DFT results

Within r²SCAN+D3(BJ), La5YO9 (P31m) is found to have a volume of 15.8 Å³ per atom. Hg4SSe2Te (Pmm2, orthorhombic) was studied in HSE06 hybrid DFT, where its volume equals 29.9 Å³ per atom. ordered Mg0.25Cd0.75Te (R3m, rhombohedral) was studied in DFT (PBEsol), where its volume equals 34.0 Å³ per atom. Within DFT (PBEsol), wurtzite GaP (P63mc) (+1.2% biaxial strain in the (10-10) plane) is found to have a volume of 20.4 Å³ per atom. Experimentally, unstrained GaP (F-43m) has a volume of 20.24 Å³/atom (diffraction). ZrTaRu2 (P4/mmm) was studied in r2SCAN meta-GGA, where its volume equals 16.5 Å³ per atom. Within r2SCAN meta-GGA, LaIrP (I41md, tetragonal) is found to have a volume of 20.6 Å³ per atom. MnCu4In (F-43m, cubic) (uniaxially strained by +3% along [110]) was studied in DFT (PBEsol), where its volume equals 13.6 Å³ per atom. Mo2AlSb3 (P-4m2, tetragonal) was studied in optB88-vdW, where its volume equals 20.0 Å³ per atom. Within DFT (PBEsol), V3Mo3Sn2 (R32, rhombohedral) is found to have a volume of 15.4 Å³ per atom. Sb4Se4I3Cl (Cm) was studied in PET-OMat-S+D3(BJ) (machine-learned potential), where its volume equals 31.1 Å³ per atom. GaAl3N4 (Amm2) (-1% uniaxial strain along [100]) was studied in PET-MAD-S 1.6+D3(BJ) (machine-learned potential), where its volume equals 10.5 Å³ per atom. B3 beryllium monosulfide (+3% (001) biaxial strain) was studied in MS-PBEl, where its volume equals 15.1 Å³ per atom.